Calculated properties

- ordered Mo3Al0.5Ga0.5 [No. 200]: LDA E_form -0.2 eV atom⁻¹
- VRuNiSi [No. 119], at a pressure of 16 GPa: PBE volume 12 Å^3/atom
- Mn2BiCl [P-6m2]: PBE+U volume 26 Å^3/atom
- B4 zinc monoxide: PBE volume 12 Å^3/atom; vs measured: volume = 11.80 Å³/atom (diffraction)
- anhydrite (anhydrous calcium sulfate), -0.8% biaxial strain parallel to (001): PET-OMat-S (machine-learned potential) volume 13 Å^3/atom; vs measured: unstrained CaSO4 (Cmcm): volume = 12.73 Å³/atom (diffraction)
- ordered PbSnS1.2Te0.8 [No. 8]: PBE E_form -0.4 eV atom⁻¹
- Mg5ZnO6 [No. 12], -0.75% biaxial strain parallel to (010): revPBE+D3(BJ) CBM effective mass 0.33 mₑ
- TeMoO6 [No. 123], in the WMoO6 lattice: PBEsol (remark: doubtful) density of states within about 0.2 eV of the Fermi energy 0.135 states/eV per atom
- MnCo2Ge [Fm-3m]: LDA density of states within about 0.2 eV of the Fermi energy 0.395 states/eV per atom, average Fermi velocity 4.227 10⁵ m/s, spin polarisation in the vicinity of the Fermi level 54.99 %, shear modulus (VRH average) 104.6 GPa, isotropic Young's modulus in the Voigt–Reuss–Hill (VRH) scheme 274.9 GPa, C11 330.7 GPa
- LiTaTeO6 [Imma]: MACE-MPA-0 (machine-learned potential) bulk modulus B_0 105 GPa
- SrZrO2S [No. 123]: LDA (VWN) calculated band gap 1.9 eV
- LuSc2AlN4 [No. 119]: PBE E_form -1.5 eV atom⁻¹
- scandium orthoaluminate (ScAlO3) [No. 12], -2.25% biaxial strain parallel to (001): PBE volume 10 Å^3/atom; vs measured: unstrained ScAlO3 (Pnma): volume = 9.30 Å³/atom (diffraction)
- cubic CsPbBr3 [Pm-3m]: GW (G₀W₀@PBEsol) calculated band gap 2.8 eV
- MgZn2S3 [No. 44]: mBJ hole effective mass (harmonic mean over directions) 0.653 mₑ
- CoNi2Si6 [No. 71], [100] axis strained uniaxially by -3%: MACE-MPA-0 (machine-learned potential) volume 13 Å^3/atom
- Al2GaP2As [P3m1]: PBEsol E_form -0.5 eV atom⁻¹
- KRbFBr [Pmmm]: TPSS calculated band gap 5.0 eV
- Cu3Pd5 [No. 139]: MACE-MPA-0 (machine-learned potential) volume 14 Å^3/atom
- 2H-tungsten(IV) sulfide: rev-vdW-DF2 calculated min. direct gap 1.802 eV; vs measured: smallest direct gap = 1.97 eV (spectroscopic ellipsometry)
- YSc2InN4 [P4mm], at 7.5 GPa: GW (G₀W₀@PBE) calculated band gap 1.1 eV
- ordered Hg0.5Mg0.5Se0.5Te0.5 [No. 160]: PBE0 calculated min. direct gap 1.529 eV
- Hf2PbSiO8 [No. 119]: revPBE (remark: doubtful: it includes the strain energy of another functional's geometry) E_form -2.4 eV atom⁻¹
- Ge3P4 [No. 159]: HSE06@PBE calculated min. direct gap 0.579 eV